{"compound": "MgMn2P2 (magnesium manganese phosphide)", "space_group": "P-3m1, no. 164", "method": "r²SCAN+rVV10", "magnetic moment [μB/atom]": 0.0}
{"compound": "rhombohedral BiFeO3", "space_group": "R3c, no. 161", "method": "PBE+U", "density [g/cm³]": 8.02, "experiment": "density = 8.39 g/cm³ (polycrystal, X-ray)"}
{"compound": "SO3Cl2", "space_group": "P2_1, no. 4", "method": "rev-vdW-DF2", "volume [Å³/atom]": 20}
{"compound": "RbErO2 (rubidium erbium oxide)", "space_group": "R-3m, no. 166", "method": "r²SCAN+rVV10", "formation energy [eV/atom]": -3.1}
{"compound": "CaPo", "space_group": "Fm-3m, no. 225", "method": "HSEsol", "volume [Å³/atom]": 34}
{"compound": "intermetallic TiNi2Cu", "space_group": "I4/mmm, no. 139", "method": "r²SCAN", "formation energy [eV/atom]": -0.3}
{"compound": "Li4RhF7 (lithium rhodium fluoride)", "space_group": "F-43m, no. 216", "method": "r²SCAN", "calculated band gap [eV]": 2.4}
{"compound": "CsNa2Mn3As3", "space_group": "P4/nmm", "method": "r²SCAN", "formation energy [eV/atom]": -0.7}
{"compound": "LiVF6 (lithium vanadium fluoride)", "space_group": "Fm-3m, no. 225", "method": "PBE", "formation energy [eV/atom]": -2.8}
{"compound": "intermetallic GdMgGa", "space_group": "P-62m, no. 189", "method": "r²SCAN", "bulk modulus [GPa]": 62}
{"compound": "KBeMnF6", "space_group": "C2/c", "method": "a study of an altermagnet's splitting in HSE06 (with r²SCAN's k-mesh correction)", "remark": "from a coarse k-mesh", "mean altermagnetic splitting in HSE06 [eV]": 0.053}
{"compound": "Na3LuSnO5 (sodium lutetium tin oxide)", "space_group": "C2/m, no. 12", "system": "gap: HSE06, wavelength: 589, thickness: 500", "method": "r²SCAN with independent particles and HSE06's gap, at long wavelengths", "long-wave refractive index by independent particles": 1.79, "long-wave birefringence by independent particles": 0.067}
{"compound": "CsCrO3F", "space_group": "Cc, no. 9", "method": "r²SCAN", "calculated band gap [eV]": 3.2}
{"compound": "cubic K2SnBr6", "space_group": "Fm-3m, no. 225", "method": "HSE06", "calculated least direct gap [eV]": 1.98}
{"compound": "NiCoO2 (nickel cobalt oxide)", "space_group": "R-3m, no. 166", "method": "r²SCAN+U", "bulk modulus [GPa]": 203}
{"compound": "CsClF2", "space_group": "I4/mcm, no. 140", "method": "r²SCAN", "magnetic moment [μB/atom]": 0.0}
{"compound": "Li2GeBr4", "space_group": "P4/mmm, no. 123", "method": "r²SCAN+rVV10", "formation energy [eV/atom]": -1.2}
{"compound": "Ba2La2Co4O11 (barium lanthanum cobalt oxide)", "space_group": "Cmmm, no. 65", "method": "r²SCAN", "largest atomic moment [μB]": 2.68, "magnetisation [T]": 0.00, "lead of parallel spins over the best other order [meV per magnetic atom]": -134}
{"compound": "RbV2HS2", "space_group": "P4/mmm, no. 123", "method": "HSE06", "calculated least direct gap [eV]": 2.16, "density [g/cm³]": 3.76}
{"compound": "B2CN2", "space_group": "P3m1, no. 156", "method": "r²SCAN+rVV10", "magnetic moment [μB/atom]": 0.0}
{"compound": "GeSi2O6", "space_group": "I-42d, no. 122", "method": "PBE", "volume [Å³/atom]": 16}
{"compound": "ZrSb (zirconium antimonide)", "space_group": "P6_3/mmc, no. 194", "system": "no spin", "method": "r²SCAN", "volume [Å³/atom]": 26}
{"compound": "Mn4FeSb4", "space_group": "P-6m2", "method": "r²SCAN", "density [g/cm³]": 7.07, "energy above competing phases [meV/atom]": 86, "cohesive energy [eV/atom]": 3.21, "states at Fermi level [per eV per atom]": 0.40}
{"compound": "MnRuRhAs (manganese ruthenium rhodium arsenide)", "space_group": "P4/nmm, no. 129", "method": "the learned potential PET-OMATPES, at its own relaxed structure and not DFT's", "volume in a learned potential, at its own relaxed structure [Å³ per atom]": 13.85, "formation energy in a learned potential, at its own relaxed structures [eV per atom]": -0.355, "energy above rivals in a learned potential, at its own relaxed structures [meV per atom]": 84}
{"compound": "L10 CrPd", "method": "r²SCAN", "magnetic moment [μB/atom]": 0.0}
{"compound": "Sc4Mg4B6O5", "space_group": "R-3m, no. 166", "method": "PBE", "volume [Å³/atom]": 10}
{"compound": "LiCu2O2 (lithium copper oxide)", "space_group": "Pnma, no. 62", "method": "r²SCAN", "largest atomic moment [μB]": 0.62, "magnetisation [T]": 0.00, "lead of parallel spins over the best other order [meV per magnetic atom]": -2, "experiment": "ordered moment = 0.85 μB (for Cu, give or take 0.15, the largest in an elliptical helix, the least 0.45 μB, at 12 K, by NMR and neutron diffraction, on a single crystal)"}
{"compound": "Co5F12", "space_group": "P2/m", "method": "r²SCAN+U", "remark": "the magnetic order is undecided", "largest atomic moment [μB]": 3.07, "magnetisation [T]": 0.06, "lead of parallel spins over the best other order [meV per magnetic atom]": -15}
{"compound": "intermetallic Pt3Ga", "space_group": "P4/mbm, no. 127", "method": "r²SCAN", "volume [Å³/atom]": 15, "experiment": "volume = 14.76 Å³/atom (diffraction)"}
{"compound": "SrNd2O4 (strontium neodymium oxide)", "space_group": "Pnma, no. 62", "method": "r²SCAN", "formation energy [eV/atom]": -3.4}
{"compound": "MgPtCuIn", "space_group": "F-43m", "method": "r²SCAN", "shear modulus [GPa]": 32, "Young's modulus [GPa]": 87}
{"compound": "NiNb3S6 (nickel niobium sulfide)", "space_group": "P6_322, no. 182", "method": "r²SCAN", "volume [Å³/atom]": 17, "experiment": "volume = 17.12 Å³/atom (diffraction)"}